Simulation summary

We ran DFT-r2SCAN on hexagonal cesium dithionate (P63mc) and found that its V/N is 20 Å3/atom. When it is measured, the volume is 20.19 Å³/atom (diffraction).
We ran DFT-HSE06 on orthorhombic CaZnSnS4 (Fdd2) and found that its calculated smallest direct gap is 3.28 eV and its calculated energy gap including spin-orbit interaction is 3.23 eV.
We ran DFT-HSE06 on monoclinic CsTa(PO4)2 (C2/m) and found that its calculated bandgap is 5.1 eV.
When tetragonal NbSiSb (P4/nmm) is calculated with DFT-r2SCAN, the V/N is 18 Å3/atom.
When monoclinic Ni5O6 (C2/m) is calculated with r2SCAN+U, the volumetric mass density is 6.12 g/cc and the E_hull (compound itself excluded from the hull) is 55 meV atom⁻¹.
When monoclinic Cs8Au8OsI15Br8 (Cm) is calculated with r2SCAN+rVV10, the volumetric mass density is 5.74 g/cc, the E_hull (compound itself excluded from the hull) is 113 meV atom⁻¹ and the cohesive energy is 2.75 eV atom⁻¹.
We ran DFT-HSE06 on monoclinic CuMgInTe3 (Cm) and found that its calculated smallest direct gap is 1.38 eV, its calculated energy gap including spin-orbit interaction is 1.21 eV, its volumetric mass density is 5.12 g/cc and its E_hull (compound itself excluded from the hull) is 20 meV atom⁻¹.
When orthorhombic CsYCdSe3 (Cmcm) is calculated with G0W0 with spin-orbit coupling, the calculated bandgap is 3.6 eV. In the lab, it shows an optical gap of 2.54 eV (for light along the 11.1 Å axis, at an unstated temperature, by optical absorption, on a single crystal).
We ran DFT-r2SCAN on delta-molybdenum mononitride (P63mc) and found that its net magnetization is 0.0 μ_B/atom.
We ran r2SCAN+rVV10 on cubic In2Ti2O7 (Fd-3m) and found that its rigidity modulus is 71 GPa and its Young's modulus E is 192 GPa.
We ran an optimally tuned hybrid (PBE-based) on tetragonal Na2InAlTe4 (I-4) and found that its tuned short-range Hartree–Fock exchange fraction is 37.7 % and its spatial spread of the Wannier orbital on which the hybrid functional is tuned is 3.11 Å².
We ran G0W0@r2SCAN on beta-GaS (P63/mmc) and found that its calculated difference between the direct and fundamental G0W0 band gaps without excitonic effects is 0.25 eV.
We ran DFT-r2SCAN on the (001) surface of monoclinic YSc2AsTe3 (P21/m) and found that its ΔE_ads of undissociated H2O at the r²SCAN level is -0.88 eV.
When tetragonal CuHg2GaSe4 (I-4) is calculated with r2SCAN+rVV10, the formation energy from the elements is -0.4 eV atom⁻¹.
When orthorhombic FeCoB (Fmmm) is calculated with DFT-r2SCAN, the elongation of the Wulff shape is 1.04, the flatness of the Wulff construction is 1.03, the area-weighted mean surface energy from the Wulff construction is 2.63 J/m^2, the ΔE_f (5 nm particle) is -0.031 eV atom⁻¹ and the Wadell sphericity of the Wulff polyhedron is 0.96.
We ran r2SCAN+rVV10 on Na2MoO4 (Fd-3m) and found that its volumetric mass density is 3.73 g/cc, its E_hull (compound itself excluded from the hull) is -100 meV atom⁻¹ and its cohesive energy is 5.07 eV atom⁻¹. In the lab, it shows a density of 3.6 g/cm³ (cubic, H1_1 type).
When monoclinic Cu2ZnSiSe2S2 (C2) is calculated with DFT-HSE06, the calculated smallest direct gap is 2.11 eV and the calculated energy gap including spin-orbit interaction is 2.07 eV.
When orthorhombic TiVB2 (Amm2) is calculated with DFT-r2SCAN, the rigidity modulus is 215 GPa and the Young's modulus E is 500 GPa.
When hexagonal NdPtSb (P63mc) is calculated with DFT-r2SCAN, the V/N is 24 Å3/atom.
When the (101) surface of MnP-type chromium phosphide is calculated with RPBE, the DFT (RPBE) adsorption energy for C* is 2.49 eV, the DFT (RPBE) adsorption energy for O* is -0.53 eV and the carbon adsorption energy minus oxygen adsorption energy calculated with the RPBE functional is 3.02 eV.
When the (21-30) surface of C40 tantalum disilicide (P6422) is calculated with DFT-r2SCAN, the surface energy σ is 2.4 J/m^2.
We ran r2SCAN+rVV10 on monoclinic ZrNi3As2 (C2/m) and found that its V/N is 14 Å3/atom.
We ran r2SCAN+rVV10 on Ga6S7 (P21/m) and found that its V/N is 19 Å3/atom.
We ran DFT-r2SCAN on the (10-13) surface of AlTi4N3 MAX phase and found that its surface energy σ is 2.3 J/m^2.